DFT results

compound  space group  system  method  result  expt.
Ag2O3  Fdd2, #43  +3% uniaxial strain along [001]  DFT-PBEsol  calculated smallest direct gap 0.706 eV  -
ordered BeSn0.5Si0.5As2  I-4, #82  +0.8% biaxial strain in the (110) plane  TASK  calculated smallest direct gap 1.778 eV  -
Cs5H3F2  C2/m, #12  -1.2% biaxial strain in the (001) plane  PBE0-1/3  calculated smallest direct gap 5.166 eV  -
Fr3Cs3H2F4  C2/m, #12  -  r2SCANh  calculated smallest direct gap 3.961 eV  -
ordered Zn1.5Cd0.5OS  C2, #5  +3% biaxial strain in the (001) plane, other dimensions held  HSE03  calculated smallest direct gap 1.715 eV; strain energy 18.24 meV atom⁻¹; mean biaxial stress (tension positive) 5.536 GPa  -
ScInSe2O6F2  Pm, #6  -  vdW-DF-cx  calculated smallest direct gap 3.859 eV  -
Sr2ZnPAs  Cmc21, #36  -  EV93  calculated smallest direct gap 0.984 eV  -
CaTi2O4-type MgAl2O4  -  +1% uniaxial strain along [001], other dimensions held  r2SCANh  calculated smallest direct gap 6.952 eV  -
ordered Sn0.5Ge0.5O2  Pnc2, #30  -  DFT-HSE06  calculated smallest direct gap 3.379 eV  -
r-BN  R3m  -  DFT-HSE06  calculated smallest direct gap 6.103 eV  BN (hexagonal (layered), P63/mmc): smallest direct gap = 6.42 eV (film, 300 K, photocurrent excitation spectroscopy)
tetragonal scheelite BiVO4  I41/a  -  DFT-HSE06  calculated smallest direct gap 3.261 eV  -
TiAs2S6  R3, #146  -1.5% biaxial strain in the (0001) plane  DFT-r2SCAN  calculated smallest direct gap 1.569 eV  -